CdZnBa4 [Cmmm], -4.5% biaxial strain in the (001) plane; r²SCAN; first-shell Ba bond distance (max.): 4.183 Å; out-of-plane strain normal to (001): 2.406 %
Li2SrSiS4 [I-42m]; TASK; theoretical E_g: 4.21 eV; vs experiment: band gap = 3.94 eV (tetragonal)
Ti2Sn [I4/mmm]; rev-vdW-DF2; cell volume per atom: 18.6 Å³/atom; vs experiment: Ti2Sn (P63/mmc): volume = 17.81 Å³/atom (diffraction)
Ba2Te2SeS [P1], +2.4% biaxial strain in the (001) plane, other dimensions held; GGA-PBEsol; lowest optical-branch frequency at the BZ center (negative for an imaginary mode): 29.43 1/cm
B1 SrO, at 4 GPa; GGA-PBEsol; theoretical E_g: 3.12 eV; vs experiment: SrO (Fm-3m) at ambient pressure: band gap = 6.0 eV
AuMgNaF6 [P312]; vdW-DF-C09 (remark: doubtful: a missing or small moment may come from starting with too little spin, or none); density of states within about 0.2 eV of the Fermi energy: 1.091 states/eV per atom
Zn2GeSiSb4 [I-4]; GGA-PBEsol; formation energy: 0.04 eV per atom
Ag2SbTe [P-6m2]; mBEEF; density of states within about 0.2 eV of the Fermi energy: 0.470 states/eV per atom
SnCdTeO6 [P312]; GGA-PBEsol; lowest optical-branch frequency at the BZ center (negative for an imaginary mode): 104.1 1/cm; average ε_∞: 4.350; mean long-wavelength refractive index: 2.086
Sn4In2Pd3Ni3 [Imm2]; r²SCAN; formation energy: -0.34 eV per atom
Sc2PdAg [P4/mmm]; r²SCAN; resistivity ρ at 300 K: 17.2 μΩ-cm
ZnCuNiLa [R3m]; PET-OMat-S (machine-learned potential); modulus of rigidity (Hill average): 25.57 GPa; polycrystalline Young's modulus (Hill): 68.34 GPa; elastic stiffness coefficient c11: 125.0 GPa; elastic stiffness coefficient c12: 58.70 GPa; elastic stiffness coefficient c13: 47.60 GPa; elastic stiffness coefficient c33: 84.85 GPa
TiW2HfSi4 [Pm]; TM; density of states within about 0.2 eV of the Fermi energy: 0.321 states/eV per atom
TaNa3Se3S [Cm]; r²SCAN+D3(BJ); formation energy: -1.17 eV per atom
SnCsTe2S [P1]; PET-OMat-S (machine-learned potential); compression modulus: 10 GPa
PdSrF6 [R-3]; r²SCAN (remark: doubtful); hole effective mass (harmonic mean over directions): 3.648 m₀
YCuMnGe2 [I-4m2], -0.75% uniaxial strain along [110]; r²SCAN+rVV10; total magnetic moment per atom: 0.74 μB per atom
Ti6Si2P [P-62m], on the lattice of Ti6Ga2P; MS2; density of states within about 0.2 eV of the Fermi energy: 0.464 states/eV per atom
MoW3S2Se6 [P3m1]; rVV10; theoretical E_g: 0.51 eV
CdCuAgSc [F-43m]; LDA (VWN); density of states within about 0.2 eV of the Fermi energy: 0.645 states/eV per atom; mean Fermi velocity ⟨v_F⟩: 4.989 10⁵ m/s
Ta2BaO6 [P-31m]; DFT-LDA; cell volume per atom: 14.9 Å³/atom
TaSi4C4Sn [P3m1]; HSE; formation energy: 0.18 eV per atom
TlHF2 [R-3m], +1% uniaxial strain along [0001]; r²SCAN; E_strained − E_unstrained: 0.088 meV per atom; uniaxial stress σ (positive in tension): 0.134 GPa
beta-Sn3N4 [P63/m]; PET-MAD-S 1.6 (machine-learned potential); elastic stiffness coefficient c44: 31.09 GPa; frequency of the highest optical mode at Γ in the computed cell: 754.9 1/cm; Voigt-Reuss-Hill Poisson ratio ν_VRH: 0.368; empirical Vickers hardness estimate: 5.107 GPa; speed of sound (longitudinal, polycrystalline): 5.263 km/s; transverse elastic wave velocity in the polycrystal: 2.407 km/s; vs experiment: Sn3N4 (Fd-3m): nanoindentation hardness = 13 GPa (polycrystal, load 0.003 N, nanoindentation)
NiCoPd10 [I4/mmm]; GGA-PBEsol; total magnetic moment per atom: 0.46 μB per atom
Al2Pt2RuCoTi2 [C222]; DFT-LDA; density of states within about 0.4 eV of the Fermi energy: 0.661 states/eV per atom; degree of spin polarisation around E_F: 0.68 %; largest single-site spin moment (m_max): 0.704 Bohr magnetons
MgY2HfO6 [R-3]; GGA-PBEsol; compression modulus: 114 GPa
Zn3SeTe2 [Cc]; r²SCAN; static ε_r: 10.3
antiperovskite Mg3NBi; HSE; theoretical E_g: 1.28 eV
YSi2 [P6/mmm]; r²SCAN+rVV10; density of states within about 0.2 eV of the Fermi energy: 0.552 states/eV per atom; mean Fermi velocity ⟨v_F⟩: 7.387 10⁵ m/s
LaPtPb3 [I4mm]; r²SCAN (remark: without LO-TO splitting); top zone-centre optical mode: 157 1/cm
YNbO4 [I41/amd]; r²SCAN (remark: without LO-TO splitting); top zone-centre optical mode: 909 1/cm; vs experiment: YNbO4 (M fergusonite (monoclinic), C2/c): highest zone-centre phonon = 832 cm⁻¹ (Raman-active modes only, Raman spectroscopy)